How well do first-principles methods describe C4H12N18O4Zn (P21/c)?

Volume: calculated: r²SCAN+rVV10 8.98 Å³/atom | experiment: 9.57 Å³/atom (293 K, diffraction)